[r2SCAN+rVV10] LiGeTe2 (No. 2), (011) surface: surface energy σ = 0.26 J/m^2
[r2SCAN] Ir2Ru (No. 71), (015) surface: surface energy σ = 2.92 J/m^2
[r2SCAN+rVV10] ZnHg2Te3 (No. 9), hydrogen interstitial: H binding energy (one added atom) = -1.61 eV, relaxation volume of one H interstitial = 24.2 Å³, net spin moment change of the simulation cell after inserting one hydrogen atom = 0.00 Bohr magnetons
[HSE06] melilite-type MgBa2Ge2O7: theoretical energy band gap = 5.56 eV
[r2SCAN] chalcopyrite InLiS2 (No. 122): formation energy = -1.13 eV atom⁻¹
[r2SCAN] CaNi27Si26 (Pm-3m): atomic volume = 11.2 Å3/atom
[r2SCAN+rVV10] NaCl-type NdTe: crystal density = 7.09 g/cc, density of states at the Fermi energy = 0.554 per eV per atom; vs measured: density = 7.4 g/cm³ (cubic, theoretical density)
[HSE06 with spin-orbit coupling where it matters, at 300 K] ruarsite (RuAsS) (P21/c): valence-band DOS effective mass md* from HSE06 = 1.25 mₑ
[BEEF-vdW against the same mixture relaxed again] Au6Ca2Sb (No. 164), compare: mixture: BEEF-vdW energy relative to the mixture of competing phases = 12 meV/atom
[HSE06] Ca3Mo2O7 (Cmc21): theoretical minimum vertical gap between the valence and conduction bands = 1.64 eV
[r2SCAN] Rb3GeS3 (C2/m): atomic volume = 31.5 Å3/atom
[r2SCAN] Cd31CoO16Te16 (C2): atomic volume = 23.6 Å3/atom
[r2SCAN] Hf4AcN6 (No. 63): magnetic moment = 0.00 μB/atom
[r2SCAN+rVV10] CuPtBa2 (No. 160): formation energy = -0.45 eV atom⁻¹
[r2SCAN+U] Al7Cu4LuO16 (No. 10): formation energy = -2.61 eV atom⁻¹
[r2SCAN] Nb2Ti3C4 (No. 12), (20-3) surface: surface energy σ = 2.10 J/m^2
[HSE06] Ag12HgS6 (R-3): theoretical minimum vertical gap between the valence and conduction bands = 1.59 eV
[r2SCAN] Al4Mo2Sc (No. 139): atomic volume = 16.5 Å3/atom
[r2SCAN+U, scaled to measurement] ZnBF5 (No. 15): r²SCAN+U emission energy Eem of Mn²⁺ = 2.17 eV
[r2SCAN+rVV10] Sn3SrSe4 (No. 6): formation energy = -0.93 eV atom⁻¹
[a learned potential, on slabs that it relaxed and DFT didn't] Mn7F16 (P-1): Wulff-averaged surface energy from slabs optimized by a machine learning interatomic potential without DFT relaxation = 0.50 J/m^2, area fraction of the dominant facet family in the Wulff shape (MLIP-relaxed slabs, no DFT relaxation) = 27 %, equilibrium crystal shape (ECS) flatness (slabs relaxed by ML potential, not DFT) = 1.4, Wulff shape elongation (MLIP-relaxed slabs, no DFT relaxation) = 1.02, equilibrium morphology sphericity (slabs optimised by ML potential, not by DFT) = 0.91
[r2SCAN] Sc8YLa7O24 (No. 8), (13-1) surface: surface energy σ = 1.39 J/m^2
[r2SCAN+U] Ni4SrO8 (No. 166): equilibrium crystal shape (ECS) elongation = 1, flatness of the Wulff construction = 1.17, average surface energy of the equilibrium crystal shape = 0.86 J/m^2, formation energy of a 5 nm nanoparticle = -1.164 eV atom⁻¹
[a Pourbaix diagram (r2SCAN, with tabulated energies of ions and oxides)] D022 Al3Ti, pH: 7: energy above the Pourbaix hull at pH = 7 and E = 1.23 V = 8.06 eV atom⁻¹, fraction of atoms, not counting oxygen and hydrogen, that pass into solution or the gas phase at pH 7 and a potential of 1.23 V = 0.00 %, volume ratio of oxygen-containing solid products to the parent phase at pH 7 and 1.23 V = 2.7
[r2SCAN] Sc4Ba3O9 (No. 148): self-trapping energy EST of a hole = 0.49 eV, depth of the hole polaron level = 1.84 eV, depth of the small hole polaron state localised on oxygen = 1.84 eV
[r2SCAN+rVV10] beta-Tl2TeO3: shear modulus G = 13 GPa, Young's modulus = 34 GPa
[r2SCAN+rVV10] Pr6P5 (No. 12): B0 = 67 GPa
[r2SCAN] Au5Hf (No. 12): magnetic moment = 0.00 μB/atom
[r2SCAN] Ru3Te8 (No. 148): atomic volume = 25.0 Å3/atom
[r2SCAN] Ga8IrY2 (No. 123): crystal density = 7.57 g/cc, energy relative to competing phases = 34 meV/atom, E_coh = 4.04 eV atom⁻¹, density of states at the Fermi energy = 0.34 per eV per atom
[r2SCANh] CuBi8Si7O28 (No. 1): theoretical energy band gap = 0.75 eV
[r2SCAN+U] Cu8Al15SbO32 (C2/m): crystal density = 4.77 g/cc, energy relative to competing phases = 66 meV/atom, density of states at the Fermi energy = 0.22 per eV per atom